DFT results

Within PBE+D3(BJ), TaMoSe3S [P3m1] is found to have a volume of 19.9 Å^3/atom.
Bi2RuFeO6 [R3] was studied in PET-OMat-S (machine-learned potential), where its K_0 equals 104 GPa.
InGa3As2Sb2 [P3m1] (+0.8% biaxial strain in the (0001) plane) was studied in PBE, where its volume equals 28.7 Å^3/atom.
KNO3 [R3m] (+2% uniaxial strain along [1-100]) was studied in LDA (remark: doubtful: it relaxed to a cell whose proportions differ from the given one's by over 8%), where its volume equals 13.2 Å^3/atom. Experimentally, unstrained KNO3 (R3m) has a volume of 15.92 Å³/atom (diffraction).
Within r²SCAN, Ba2ZrTiO6 [Pmm2] (uniaxially strained by -0.75% along [001]) is found to have a strain energy of 0.563 meV per atom and an applied uniaxial stress (σ > 0 for tension) of -1.476 GPa.
HfMoSi [Pnma] (+3% biaxial strain in the (001) plane) was studied in LDA (remark: doubtful: the average over energy may be far from the value at the Fermi level itself, and can even change the other way), where its mean density of states in a window of roughly ±0.4 eV centred on E_F equals 0.448 states/eV per atom.
Cr5AgGa3 [P63/mcm] was studied in PBE, where its largest local spin magnetic moment μ_spin equals 2.800 Bohr magnetons.
Within PBE, Ta5P6 [P63/mcm] is found to have a volume of 16.9 Å^3/atom.
Within HSE06, InSc3N4 [Pmm2] (+2% biaxial strain in the (001) plane) is found to have a computed minimum direct band gap of 2.411 eV.
Within MACE-MPA-0 (machine-learned potential), HfVO4 [I-4m2] (initial structure: I-4m2) is found to have a volume of 12.8 Å^3/atom.
Ga4NP2As [R3m] was studied in PBE, where its ΔH_f equals -0.25 eV atom⁻¹.
V3Al [Pm-3n] (spins ferromagnetic) was studied in r2SCAN+rVV10, where its magnetic moment per atom equals 0.47 Bohr magnetons per atom.